DFT results

Compound  Space group  Theory  Calculated electronic band gap [eV]  experiment
NaCl-type scandium monoarsenide  -  HSE  0.00  band gap = 0 eV (metallic, no gap)
Rb2SbCl5  I4mm  HSE  4.11  -
copper cadmium germanium sulfide  P-42c  HSE  1.65  Cu2CdGeS4 (orthorhombic wurtzite-like, Pmn21): band gap = 2.05 eV (quoted from earlier experiment)
BGaO4Pb  Pnma  HSE  4.36  -